How well do first-principles methods describe CaAu2Si2 (I4/mmm)?

Lattice constant c. In the lab it is 10.02 Å (ThCr2Si2 type, single crystal, X-ray diffraction). Calculations give 9.979 Å with PBEsol, 10.05 Å with r2SCAN and 10.05 Å with PBE.

Volume. Measurements give 18.70 Å³/atom (diffraction). Calculations give 18.87 Å³/atom with rSCAN, 19.31 Å³/atom with SevenNet-l3i5 (machine-learned potential), 19.52 Å³/atom with optPBE-vdW, 18.2 Å³/atom with LDA, 19.28 Å³/atom with PBE, 18.89 Å³/atom with HSE06, 18.73 Å³/atom with r2SCAN+SOC, 18.52 Å³/atom with PBEsol, 18.48 Å³/atom with PET-OMAD-S (machine-learned potential), 18.68 Å³/atom with vdW-DF-cx, 18.38 Å³/atom with SCAN, 18.97 Å³/atom with PET-MAD-S 1.6 (machine-learned potential), 18.66 Å³/atom with r2SCAN+rVV10 and 18.86 Å³/atom with r2SCAN.

Lattice constant a. Measurements give 4.32 Å (diffraction). Calculations give 4.308 Å with PBEsol, 4.332 Å with r2SCAN and 4.379 Å with PBE.